First-principles data

Cu3AsSe4 in I-42m was studied in LAK, where its density of states within about 0.4 eV of the Fermi level equals 0.310 states/eV per atom.
Within r2SCAN+D3(BJ), InGa4Al3Sb4As4 in Pm (remark: doubtful: it includes the strain energy of another functional's geometry) is found to have a formation energy of -0.3 eV/atom.
Within rVV10, Sb2SSeTe(010) surface in P2_1/m (thickness t = 6.1 Å) (remark: doubtful: it includes the strain energy of another functional's geometry) is found to have a surface energy of 0.6 J/m2.
Within HSE06@PBE, the (11-20) face of LiGaS2 (lithium thiogallate) in R3m (thickness t = 9.0 Å) is found to have a computed smallest direct gap of 2.949 eV. Experimentally, bulk LiGaS2 (Pna21) has a band gap of 4.15 eV.
Within DFT-PBE, the v_N (q = 0) defect (next to 6 W) in W2MoN3 (tungsten molybdenum nitride) in P-6m2 (24 atoms/cell) is found to have a density of states within about 0.4 eV of the Fermi level of 0.492 states/eV per atom.
Within DFT-PBE, the Pb_In defect (next to 3 As and 1 P) in In5P2As3 in Cm (1 of 15 replaced) is found to have a substitution energy of 1.1 eV.
The (10-10) face of ZrN (zirconium nitride) in P6_3/mmc (thickness t = 11.0 Å) was studied in DFT (r2SCAN) (remark: doubtful: it includes the strain energy of another functional's geometry), where its surface energy equals 2.2 J/m2.
The (001) surface of Pd4Se in P-421c (11.3 Å film) was studied in DFT (r2SCAN), where its work function equals 4.7 eV.
Within DFT-PBEsol, the v_N (q = 0) defect in Ta4CN in P-3m1 (supercell size: 24 atoms, reference: pure elements) is found to have a formation energy of 3.6 eV.
The (10-10) surface of CoAl in R-3m (3.9 Å film) was studied in DFT-PBEsol, where its mean distance to the nearest neighbour equals 2.349 Å, its distance between the film's outermost nuclei equals 2.700 Å and its shortest distance between two atoms equals 2.321 Å.
Within DFT-PBEsol, the Au_Pt defect in FePtNi6 intermetallic in Fm-3m (1 of 4 replaced) is found to have a density of states within about 0.4 eV of the Fermi level of 1.180 states/eV per atom, a spin polarisation near the Fermi level of -54.73 % and a largest spin moment on one atom of 2.953 μB.
MgPb intermetallic in C2/m was studied in DFT (LDA), where its density of states within about 0.2 eV of the Fermi level equals 0.426 states/eV per atom and its mean Fermi velocity equals 9.463 10⁵ m/s.
diamond-cubic germanium(111) surface in Fd-3m (10.0 Å film with H-terminated surfaces) was studied in DFT-PBE, where its computed band gap equals 0.3 eV.
Within DFT (r2SCAN), the (001) face of Mg2ZnO3 (magnesium zinc oxide) in I4/mmm (thickness t = 19.0 Å) is found to have an ionization energy of 4.6 eV.
BaCdO2 (barium cadmium oxide) in P4/mmm was studied in DFT-PBE, where its bulk modulus equals 80 GPa.
WMoO6 (tungsten molybdenum oxide) in P2_1/m was studied in DFT (LDA), where its computed widest gap near the Fermi level equals 1.020 eV and its computed gap between filled and empty levels equals 1.020 eV.
The v_Se (q = 0) defect (next to 1 Mo and 2 W) in NbW2MoSe8 (niobium tungsten molybdenum selenide) in Pmm2 (24 atoms/cell) was studied in r2SCAN+rVV10, where its density of states within about 0.4 eV of the Fermi level equals 0.282 states/eV per atom.
Within CHGNet 0.3.0 (machine-learned potential), wurtzite InN in P63mc is found to have a volume of 16 Å³/atom. In experiments on InN (P63mc), the volume is 15.39 Å³/atom (diffraction).
Within optB88-vdW, an atomically thin sheet of HfSeTe in P3m1 (2-layer stack) is found to have a density of states within about 0.2 eV of the Fermi level of 0.191 states/eV per atom.
The Pt_Ti (q = 0) defect in B19 TiPt (32-atom supercell, Ti-rich conditions) was studied in PET-OMAD-S (machine-learned potential), where its formation energy equals 2.2 eV.
Within DFT-PBE, ZrHf3O8 (zirconium hafnium oxide) in Cmmm is found to have a computed band gap of 3.7 eV.
Within DFT-PBEsol, the Cd_Mn defect (12-fold site) in Mg2Mn2N (magnesium manganese nitride) in Cmmm (1 of 12 replaced) (remark: doubtful: it includes the strain energy of another functional's geometry) is found to have a substitution energy of -1.5 eV.
The (001) face of GaAl2 intermetallic in C2/m (thickness t = 18.8 Å) was studied in DFT-PBE, where its density of states within about 0.2 eV of the Fermi level equals 0.454 states/eV per atom.
The (10-10) face of CoNi intermetallic in R-3m (thickness t = 4.2 Å) was studied in DFT-PBEsol, where its work function equals 4.8 eV.